First-principles data

Ge1 Sb1 Sc1 (space group No. 129) was studied in r2SCAN, where its theoretical energy gap equals 0.00 eV.
Within r2SCAN, a film with its surfaces parallel to the (001) planes of Bi4 Pt2 Rh1 (~12 Å thick, indexed on the ordered crystal's axes, outermost Bi replaced by Sn) is found to have an E_vac − EF of 4.41 eV.
A V_As× center in As2 Ca1 Ni2 Y1 (space group No. 164) (24-site supercell, all Δμ = 0 relative to the elemental phases) was studied in PBEsol, where its formation energy E_f equals 4.12 eV.
the As1 Ba1 Pt2 Sb1 (010) surface (space group No. 11) (film 9.3 angstroms in thickness) was studied in r²SCAN+rVV10, where its N(E) within ~0.2 eV of EF equals 0.422 states/eV per atom.
delafossite ScCuO2 (space group No. 166) was studied in DSH, where its theoretical max. energy gap near EF equals 4.520 eV and its theoretical E_LUMO − E_HOMO equals 4.520 eV. As measured, it has an optical gap of 3.88 eV (3-layer polytype, powder, UV-vis absorption spectra).
The (001) surface of AmP (space group Fm-3m) (11.3 Å film) was studied in PBEsol+D4, where its N(E) within ~0.2 eV of EF equals 1.506 states/eV per atom, its spin polarization around the Fermi energy equals 98.98 % and its largest local magnetic moment (spin contribution) equals 5.804 Bohr magnetons.
Within r2SCAN, Hf1 Si2 Ta2 Ti1 (space group No. 42) is found to have a N(E) within ~0.4 eV of EF of 0.491 states/eV per atom and a mixing energy relative to TiTaSi and HfTaSi in the I4/mmm structure of 10.01 meV/atom.
Within HSE06, a V_Ta× center (next to 1 Pd and 13 Ta) in Pd1 Ta2 (space group No. 129) (24-atom simulation cell) is found to have a N(E) within ~0.4 eV of EF of 0.608 states/eV per atom.
A V_Zn× center (next to 4 S) in Cd2 S2 Se1 Zn1 (space group No. 146) (48-site supercell, all Δμ = 0 relative to the elemental phases) was studied in optB86b-vdW (remark: doubtful: it includes the strain energy of another functional's geometry), where its formation energy E_f equals 3.69 eV.
Within PBEsol, a Ni_Ta× center in Ge1 Ni1 Ta1 (space group No. 189) (27-site supercell, all Δμ = 0 relative to the elemental phases) is found to have a formation energy E_f of 0.42 eV.
A Se_P center (5-fold site) in Ir2 La2 P3 Pt2 (space group No. 119) (site fraction 1/12) was studied in PET-OMat-S (machine-learned potential), where its energy of substitution equals 1.26 eV.
Within PET-OMat-S (machine-learned potential), Cu2 Ga1 Pd1 Sc4 (space group No. 166) is found to have a polycrystalline shear modulus in the Voigt-Reuss-Hill approximation of 38.14 GPa, a modulus of elasticity (Hill average) of 100.3 GPa, an elastic tensor component C11 of 149.0 GPa, an elastic tensor component C12 of 68.01 GPa, an elastic tensor component C13 of 53.76 GPa and an elastic tensor component C33 of 162.6 GPa.